Simulation summary

At the rev-vdW-DF2, under hydrostatic pressure level, wolframite-type MnWO4 shows a K0 of 130 GPa. In the lab, MnWO4 (P2/c) shows a bulk modulus of 131 GPa (single crystal, high-pressure single-crystal diffraction of Macavei and Schulz). According to DFT (r2SCAN), Ba4Ru3O10 (space group Cmce, orthorhombic) has a K0 of 109 GPa. As measured, it has a bulk modulus of 113.3 GPa (X-ray diffraction to 5.4 GPa).